Computed values

Task: estimate the PET-OMat-S (machine-learned potential) result for Cs3 H1 O4 S1 in P-43m, #215.
Answer: V/N 24.7 Å3/atom

Q: What does PBEsol give for the barium aluminum oxide BaAl2O4 in P6_322, #182?
A: The V/N is 14.8 Å3/atom.
In experiments on BaAl2O4 (P6322), the volume is 14.88 Å³/atom (diffraction).

Q: What does PBEsol give for intermetallic WFeNi6 in P4/mmm, #123 (at 2.5 GPa)?
A: The magnetization M is 0.57 μB per atom.

Task: estimate the HSE06 result for the gadolinium palladium silicide GdPd2Si2 in I4/mmm, #139 (-4.5% uniaxial strain along [001], other dimensions held).
Answer: magnetization M 1.41 μB per atom

Task: estimate the PBEsol result for the potassium ytterbium selenide KYbSe2 in P6_3/mmc, #194 (remark: 4f levels left out).
Answer: hole effective mass (harmonic mean over directions) 0.456 m₀, arithmetic mean of the Voigt and Reuss shear moduli 25.93 GPa, Hill-averaged Young's modulus 64.32 GPa, elastic constant C11 80.13 GPa and elastic constant C12 25.77 GPa

Q: What does r2SCAN give for KLaFeCl6 in P312 (on the lattice of KYFeCl6)?
A: The magnetization M is 0.44 μB per atom.

Q: What does r2SCAN give for ζ′-Au5Sn (-1.5% biaxial strain in the (0001) plane)?
A: The cell parameter a is 5.053 Å, the c is 14.78 Å, the density ρ is 16.82 g/cm3, the average nearest-neighbor distance is 2.903 Å, the shortest Au–neighbor distance in the first coordination shell is 2.887 Å and the maximum distance from Au to its first-shell neighbors is 3.014 Å.
In the lab, unstrained Au5Sn (ζ', R32) shows a density of 16300 kg/m³, or 16.3 g/cm³. In the lab, unstrained Au5Sn (R32) shows a = 5.092, c = 14.333 Å (diffraction).

Q: What does r2SCAN give for Ca1 Fe1 Ge1 O6 Sr1 in I-4m2, #119?
A: The V/N is 11.0 Å3/atom.

Task: estimate the r2SCAN result for the barium scandium lead oxide Ba6ScPbO2 in P4/mmm, #123 (P4/mmm order with 67% unlike pairs).
Answer: V/N 34.0 Å3/atom

Q: What does MACE-MPA-0 (machine-learned potential) give for intermetallic CoGa2Al6 in P-62m, #189 (remark: without LO-TO splitting)?
A: The highest phonon wavenumber at q = 0 (without LO–TO splitting) is 298 1/cm.

Q: What does r2SCAN+D3(BJ) give for C31H16Br2N9 in P-1 (at 3 GPa)?
A: The maximum distance from H to its first-shell neighbors is 1.087 Å and the volume change is -14.06 %.

Task: estimate the PBEsol result for the magnesium zinc oxide MgZn2O3 in P3m1, #156 (-1.2% uniaxial strain along [11-20]).
Answer: softest optical mode frequency at q = 0 (negative if unstable) 53.40 1/cm

Task: estimate the LDA (VWN) result for the indium sulfide In2S3 in R-3m, #166.
Answer: theoretical Eg 0.48 eV
Measurements on In2S3 (I41/amd) find a band gap of 2.1 eV.

Q: What does PBEsol give for S2 Se2 Y3 in C2/m, #12?
A: The formation energy is -1.98 eV per atom.

Q: What does r2SCAN+D3(BJ) give for C4H12I4N2 in P-1, #2 (at 9 GPa)?
A: The hole effective mass (harmonic mean over directions) is 1.211 m₀.

Q: What does SevenNet-l3i5 (machine-learned potential) give for the barium indium aluminum oxide BaInAlO4 in I4mm, #107?
A: The V/N is 13.7 Å3/atom.

Q: What does PET-OMat-S (machine-learned potential) give for B1 In1 Sb2 in P3m1, #156 (remark: without LO-TO splitting)?
A: The highest phonon wavenumber at q = 0 (without LO–TO splitting) is 581 1/cm.

Q: What does PBEsol give for intermetallic MnPt4Ni3 in I4/mmm, #139?
A: The density of states within about 0.2 eV of the Fermi energy is 1.389 states/eV per atom, the spin polarization around the Fermi energy is -1.92 % and the largest on-site spin moment is 3.248 μB.

Q: What does SevenNet-l3i5 (machine-learned potential) give for FeNi in Pm-3m?
A: The V/N is 11.3 Å3/atom.
As measured, FeNi (P4/mmm) has a volume of 11.49 Å³/atom (diffraction).

Q: What does HSE06 give for TiZnCd2 in P4/mmm (remark: doubtful: differences from other cells or methods may come from unequal k-meshes, smearings or other settings)?
A: The elastic constant C11 is 96.64 GPa, the elastic constant C12 is 103.7 GPa, the elastic constant C13 is 66.84 GPa, the elastic constant C33 is 124.5 GPa and the elastic constant C44 is 53.80 GPa.

Q: What does AM05 give for intermetallic PdNi2Cd in P4/mmm, #123?
A: The magnetization M is 0.25 μB per atom.

Q: What does PBEsol+SOC give for intermetallic Mg2GdPd in I4/mmm, #139?
A: The density of states within about 0.4 eV of the Fermi energy is 0.999 states/eV per atom, the largest on-site spin moment is 6.879 μB and the maximum absolute m_orb over all atomic sites is 0.077 μB.

Q: What does PET-MAD-S 1.6 (machine-learned potential) give for Al1 Bi1 Ga1 N1 in P3m1, #156?
A: The bulk modulus B0 is 65 GPa.

Task: estimate the r2SCAN result for the hafnium tantalum carbide HfTaC2 in R-3m, #166.
Answer: V/N 11.7 Å3/atom